NbZr₄C₅ (space group No. 87)
functional: r2SCAN
cell volume per atom: 13 Å³ per atom

CdYAsSe (space group No. 156)
functional: r²SCAN+rVV10
cell volume per atom: 26 Å³ per atom

MoCu₃AsSe₃ (space group No. 44)
functional: r2SCAN
cell volume per atom: 22 Å³ per atom

Zn₄Sb₂Te₃ (space group No. 141)
functional: r²SCAN+rVV10
cell volume per atom: 29 Å³ per atom

La3CrRu9Rh2As36 (space group P-3)
functional: r2SCAN
cell volume per atom: 18 Å³ per atom

LuHf2Ta4N8 (space group P2/m)
functional: r2SCAN
cell volume per atom: 12 Å³ per atom

InNaSe₂ (space group No. 166)
functional: r2SCAN
cell volume per atom: 24 Å³ per atom
observed: volume = 23.79 Å³/atom (diffraction)

AlNi₁₈Fe₄B₆ (space group No. 44)
functional: r2SCAN
cell volume per atom: 10 Å³ per atom